Simulation summary

| Formula | Space group | System | Functional | Result | measured |
|---|---|---|---|---|---|
| AgZn2BO4 | I-42m, No. 121 | - | HSE06 | calculated minimum direct band gap 3.066 eV; orientationally averaged effective hole mass (harmonic average) 1.328 m₀ | - |
| TiSiC2 | R3m, No. 160 | - | HSEsol | calculated minimum direct band gap 2.207 eV | - |
| Ag2Bi2O2SSe | P4mm, No. 99 | - | r2SCAN | calculated minimum direct band gap 1.111 eV | - |
| SnGe4Si | Imm2 | - | HSE06 | calculated minimum direct band gap 0.524 eV | - |
| BaSeBr | Immm, No. 71 | -4.5% uniaxial strain along [010], other dimensions held | B3PW91 | calculated minimum direct band gap 3.128 eV | - |
| ordered AgGaSe0.5Te1.5 | C2, No. 5 | - | HSE06 | calculated minimum direct band gap 1.207 eV; orientationally averaged effective hole mass (harmonic average) 0.222 m₀ | - |
| AlScO3 | P21/m, No. 11 | - | HSE06 | calculated minimum direct band gap 6.368 eV | - |
| Bi2O2Se | I4/mmm, No. 139 | +1% uniaxial strain along [001] | DD-RSH-CAM | calculated minimum direct band gap 2.138 eV | - |
| ordered Mg0.25Zn0.75Te | P-43m, No. 215 | +1.5% biaxial strain in the (110) plane | LDA | calculated minimum direct band gap 1.215 eV | unstrained Mg0.25Zn0.75Te (alloy, F-43m): band gap = 2.4 eV (UV-vis-NIR transmittance) |
| BaMgSe2 | Cmcm, No. 63 | on the lattice of BaMgS2 | HSE03 | calculated minimum direct band gap 2.504 eV | - |
| HfAuGa | F-43m, No. 216 | +3% biaxial strain in the (001) plane | HSE06 | calculated minimum direct band gap 1.068 eV | - |
| ScBiS3 | R3c, No. 161 | -0.8% uniaxial strain along [1-100] | r2SCANh | calculated minimum direct band gap 2.468 eV; strain energy 0.297 meV/atom; longitudinal stress in uniaxial tension (+) or compression (−) -0.505 GPa | - |